| formula | symmetry | system | functional | remark | result | expt. |
|---|---|---|---|---|---|---|
| CuHfN2 | I41/amd | - | PET-MAD-S 1.6 (machine-learned potential) | - | lowest Γ-point phonon frequency excluding acoustic modes (imaginary reported as negative) 77.24 cm-1 | - |
| tetragonal Ni4N3 | I4/mmm | - | DFT (PBEsol) | - | density of states within about 0.2 eV of the Fermi energy 0.768 states/eV per atom | - |
| trigonal Mn2Cr4CAs | P-3m1 | - | DFT (PBEsol) | - | compression modulus 213 GPa | - |
| andalusite (Al2SiO5) | - | - | PET-OMat-S (machine-learned potential) | - | volume 11.0 Å³ per atom | volume 10.71 Å³/atom (295 K, diffraction) |
| rhombohedral TiAl2MnO6 | R3 | +1% biaxial strain parallel to (0001) | HSE06 hybrid DFT | not the ground state | maximum local spin moment 4.329 μ_B; E(ε) − E(0) 2.974 meV per atom; average in-plane normal stress (+ tensile, − compressive) 4.964 GPa | - |
| cubic Cr3Si (trichromium silicide) | Pm-3n | - | AM05 | - | density of states within about 0.2 eV of the Fermi energy 0.680 states/eV per atom | - |
| monoclinic CuCsAs | C2/m | -0.5% biaxial strain parallel to (100) | r²SCAN+D3(BJ) | doubtful: the k-mesh, or the interpolation on it, may be too coarse | E(ε) − E(0) 0.369 meV per atom; average in-plane normal stress (+ tensile, − compressive) -0.291 GPa | - |
| monoclinic C6H14O5 | C2 | - | r²SCAN+D3(BJ) | doubtful | volume 7.5 Å³ per atom | volume 7.92 Å³/atom (296 K, diffraction) |
| monoclinic InIrCa2O6 | C2/m | - | r²SCAN+rVV10 | - | density of states within about 0.2 eV of the Fermi energy 0.411 states/eV per atom; near-EF spin polarization -99.90 %; maximum local spin moment 1.165 μ_B | - |
| orthorhombic ordered AlAs0.8Sb0.2 | Imm2 | - | GFN1-xTB (tight binding) | without LO-TO splitting | top zone-centre optical mode 369 cm-1 | - |
| monoclinic BaBiO3 | C2/m | - | r2SCAN meta-GGA | - | enthalpy of formation -2.03 eV per atom | - |
| tetragonal AuCs5O2Te | P4/mmm | -1.5% strain applied along the [001] axis | r2SCAN meta-GGA | - | volume 39.0 Å³ per atom | - |
| Nb3Mo3Ni2 | P4mm | - | MACE-MPA-0 (machine-learned potential) | - | volume 15.5 Å³ per atom | - |
| Sr3Zn6Al3SiGe2 | C2 | - | DFT (PBEsol) | - | density of states within about 0.4 eV of the Fermi energy 0.245 states/eV per atom | - |
| tetragonal Co2YSi2 | I4/mmm | - | r²SCAN+rVV10 | - | volume 14.3 Å³ per atom | - |
| orthorhombic AgLiSc2Se4 | Ima2 | - | MS2 | doubtful: it includes the strain energy of another functional's geometry | enthalpy of formation -1.39 eV per atom | - |
| monoclinic Al4Cu2Co | C2/m | - | DFT (PBEsol) | without LO-TO splitting | top zone-centre optical mode 410 cm-1 | - |
| trigonal Zr2WNbS8 | P3m1 | - | r²SCAN+D3(BJ)-ATM | - | density of states within about 0.4 eV of the Fermi energy 0.326 states/eV per atom | - |
| scheelite lutetium niobate | I4_1/a | - | r²SCAN+D3(BJ) | doubtful | electron effective mass m* 2.32 m0 | - |
| trigonal Pd2ZrBaSb2 | P-3m1 | +3% (0001) biaxial strain, out-of-plane dimension fixed | SCAN | - | theoretical E_gap 0.00 eV | - |
| Ce2O2S | P-3m1 | +3% biaxial strain in the (0001) plane | optB86b-vdW+U | - | maximum local spin moment 0.979 μ_B | - |
| Ti6RhCu | Pmmm | - | DFT (PBEsol) | - | density of states within about 0.4 eV of the Fermi energy 1.143 states/eV per atom; energy relative to the ordered I4/mmm structure 11.90 meV per atom | - |
| cubic GdLa6Se8 | Fm-3m | -3.6% biaxial strain parallel to (001) | r2SCAN meta-GGA | - | volume 28.1 Å³ per atom | - |
| monoclinic CeAs5 | P2_1/m | at 3 gigapascals | HISS | doubtful | near-EF spin polarization 4.59 % | - |